Computed values

SrAlInSnO6 (R3) / evGW0@r2SCAN / computed smallest valence-to-conduction band gap at the same k-point 4.376 eV
AlNaAsH (P6$_3$mc, hexagonal), +2% strain applied along the [11-20] axis / HSE / computed smallest valence-to-conduction band gap at the same k-point 3.210 eV
Mg$_2$SiO$_4$ (P-3m1, trigonal), +3% isotropic strain within the (0001) plane / DD-RSH-CAM / computed smallest valence-to-conduction band gap at the same k-point 8.839 eV [lab value: unstrained Mg2SiO4 (forsterite, Pnma): band gap = 8.7 eV (300 K, normal-incidence specular reflectance)]
ZrSrO$_2$Se (P4mm, tetragonal) / HSE / computed smallest valence-to-conduction band gap at the same k-point 3.965 eV
SnPbBa$_2$Se$_3$S (Pm, monoclinic), under uniaxial strain of +2% in the [001] direction, other dimensions fixed / HSE / computed smallest valence-to-conduction band gap at the same k-point 1.828 eV
AlGa$_2$P$_2$Sb (Imm2, orthorhombic) / DD-RSH-CAM / computed smallest valence-to-conduction band gap at the same k-point 1.382 eV
SnAlLiS$_4$ (I-4, tetragonal) / r2SCAN+SOC / computed smallest valence-to-conduction band gap at the same k-point 3.054 eV
CsYLuF7 (Amm2), on the lattice of CsLuScF7 / TPSS / computed smallest valence-to-conduction band gap at the same k-point 7.045 eV
Ga$_5$As$_4$Sb (I-4m2, tetragonal) / WC (remark: doubtful: the gap is so narrow that the bands may be crossed or inverted) / computed smallest valence-to-conduction band gap at the same k-point 0.022 eV
cubic perovskite ZrBaO$_3$, +1% strain applied along the [001] axis / B3PW91 / computed smallest valence-to-conduction band gap at the same k-point 5.178 eV [lab value: unstrained ZrBaO3 (cubic perovskite, Pm-3m): smallest direct gap = 4.89 eV (UV-visible transmittance)]
wakefieldite (VYO$_4$), biaxially strained by -4.5% in the (001) plane, cell otherwise fixed / HSE / computed smallest valence-to-conduction band gap at the same k-point 4.569 eV [lab value: unstrained VYO4 (zircon, I41/amd): band gap = 3.8 eV (single crystal, optical absorption and reflectance)]
GaInSTe (Pm, monoclinic), -2% isotropic strain within the (001) plane / HSE / computed smallest valence-to-conduction band gap at the same k-point 1.653 eV